1. L10 NiCu (P4/mmm), -0.8% biaxial strain in the (001) plane: PET-OMat-S (machine-learned potential) energy relative to the unstrained cell 0.746 meV/atom, mean in-plane stress, positive in tension -1.379 GPa
2. AlBMn6Sb (P-6), ISPIN = 1: GGA-PBE density of states within about 0.2 eV of the Fermi level 2.093 states/eV per atom, energy relative to the ferromagnetic start 222.0 meV per Mn atom
3. BiSbSe4Sn, two-dimensional (2D) nanosheet: HSE06@PBE (remark: doubtful) electron affinity 4.93 eV
4. ClCu2N (C2), lattice fixed to that of Cu2NBr: GGA-PBEsol mean distance to the nearest neighbour 1.951 Å, mean distance from the Cl site to its 2 nearest neighbours 2.274 Å
5. AsTa (Fm-3m): r²SCAN volume 18.0 Å³ per atom
6. Ag3AuIn (R3m), biaxially strained by -3% in the (0001) plane: PET-OMAD-S (machine-learned potential) volume 17.4 Å³ per atom
7. HfSeTe (P-3m1), lattice fixed to that of MoSeTe: GGA-PBE density of states within about 0.2 eV of the Fermi level 0.762 states/eV per atom
8. C5Si4Sn (R3m): GGA-PBEsol (remark: doubtful: it includes the strain energy of another functional's geometry) formation energy 0.07 eV per atom
9. CMoSiV (P3m1): MACE-MPA-0 (machine-learned potential) shear modulus (Hill average) 73.88 GPa, Young's modulus (Hill average) 194.4 GPa, elastic constant C11 278.3 GPa, elastic constant C12 129.2 GPa, elastic constant C13 126.6 GPa, elastic constant C33 260.8 GPa
10. hcp Zn, +2.25% (11-20) biaxial strain, out-of-plane dimension fixed: vdW-DF (remark: without LO-TO splitting) highest zone-center phonon 146 cm⁻¹; vs experiment: unstrained Zn (hcp, P63/mmc): highest zone-centre phonon = 4.57 THz (80 K, Γ3+ mode)
11. Hf2O8TiZr (P2/m), [001] axis strained uniaxially by +0.5%: SevenNet-0+D3(BJ) (machine-learned potential) energy relative to the unstrained cell 0.104 meV/atom, uniaxial stress, positive in tension 0.560 GPa
12. CGePb6 (Pm): PW91 calculated band gap 0.00 eV
13. AlO3Y (R-3c): GGA-PBEsol mean electronic relative permittivity 4.278, long-wavelength refractive index (mean over directions) 2.068, birefringence (extraordinary less ordinary index) -0.046; vs experiment: AlO3Y (Pnma): size of the birefringence = 0.017 (single crystal, at 589 nm); AlO3Y (orthorhombic distorted perovskite (Pbnm), Pnma): electronic permittivity = 3.677 (single crystal, along a, 300 K, spectroscopic ellipsometry); AlO3Y (perovskite): refractive index = 1.94 (emission peak 347 nm)
14. GeHfN8Si4 (R3m), biaxially strained by -3% in the (10-10) plane: DFT-LDA lattice constant c 13.63 Å, density 6.348 g/cm³, mean distance to the nearest neighbour 1.821 Å, shortest distance from Hf to its first shell of neighbours 2.022 Å, longest distance from Hf to its first shell of neighbours 2.092 Å, strain normal to the (10-10) plane 1.856 %
15. Co2FePd (P4mm): GGA-PBE volume 12.4 Å³ per atom
16. TiSSe (P63mc): PBE+D3(BJ) volume 19.7 Å³ per atom